chalcopyrite ZnSiAs2 (space group I-42d) was studied in HSE, where its atomic volume equals 21.7 A^3/atom.
Measurements on TiO2 (P42/mnm) find a volume of 10.41 Å³/atom (diffraction). rutile TiO2 (space group P42/mnm) was studied in PBE+D3, where its atomic volume equals 10.5 A^3/atom.
Experimentally, NaI (Fm-3m) has a C44 of 7.3 GPa (NaCl type, single crystal, 298 K). NaI (space group Fm-3m) was studied in HSEsol, where its elastic stiffness coefficient c33 equals 36.0 GPa, its elastic stiffness coefficient c44 equals 7.4 GPa and its elastic stiffness coefficient c66 equals 7.4 GPa.
EuCd₂P₂ (space group P3̄m1) was studied in PBE+D3, where its Eu spin moment equals 6.74 μB.
In the lab, Cd2SnO4 (Pbam) shows a = 5.546, b = 9.888, c = 3.193 Å (diffraction, on the paper's own axes). Within r²SCAN+rVV10, Cd₂SnO₄ (space group Pbam) is found to have a unit-cell edge length a of 5.576 Å, a unit cell dimension b of 9.874 Å and a lattice constant c of 3.191 Å.
Experiment gives TiAl3 (I4/mmm) a = 3.854, c = 8.584 Å (DO22, powder diffraction). D022 TiAl₃ was studied in rVV10, where its unit-cell edge length a equals 3.838 Å and its lattice constant c equals 8.611 Å.
In experiments on GdAlO3 (Pnma), the formation enthalpy is -1785 kJ/mol (perovskite, 298 K). Within rVV10, orthorhombic GdAlO₃ is found to have a heat of formation of -3.49 eV atom⁻¹.
Experimentally, BiSCl (Pnma) has a band gap of 1.89 eV (experimental value quoted from Springer Materials). Within QSGW with the vertex, demicheleite-(Cl) (BiSCl) (space group Pnma) (on the r2SCAN+rVV10 structure) is found to have a calculated min. direct gap of 3.05 eV.
Within r²SCAN+rVV10, aragonite (CaCO₃) is found to have a calculated min. direct gap of 4.87 eV.
Measurements on CoCl2 (R-3m) find a volume of 21.09 Å³/atom (diffraction). CdCl2-type CoCl₂ was studied in rVV10, where its atomic volume equals 20.7 A^3/atom.
Experimentally, Ni3Al (Pm-3m) has a C44 of 125 GPa (L1_2, single crystal, 298 K). γ′-Ni3Al (space group Pm-3m) was studied in GGA-PBEsol, where its elastic stiffness coefficient c33 equals 274 GPa, its elastic stiffness coefficient c44 equals 147 GPa and its elastic stiffness coefficient c66 equals 147 GPa.
Measurements on Ti5Ge3 (P63/mcm) find a volume of 16.06 Å³/atom (diffraction). Within PET-OMATPES (a learned potential that was trained on r²SCAN), at its own relaxed structure and not DFT's, Ti₅Ge₃ (space group P6₃/mcm) is found to have an atomic volume of 16.1 A^3/atom.
Within GGA-PBE, rhombohedral KIO₃ is found to have an electronic dielectric constant of 3.45.
rock-salt YbS (space group Fm-3m) was studied in r²SCAN+rVV10, where its elastic stiffness coefficient c33 equals 193 GPa, its elastic stiffness coefficient c44 equals 42.5 GPa and its elastic stiffness coefficient c66 equals 42.5 GPa.
Measurements on TiNi3 (P63/mmc) find a formation enthalpy of -138.8 kJ/mol (298 K). η-TiNi₃ was studied in MACE-MPA-0 (a learned potential that was trained on PBE), at its own relaxed structure and not DFT's, where its heat of formation equals -0.47 eV atom⁻¹.
Experiment gives B4C (R-3m) a formation enthalpy of -71.58 kJ/mol (298 K). B₄C (space group Cm) was studied in HSEsol, where its heat of formation equals -0.12 eV atom⁻¹.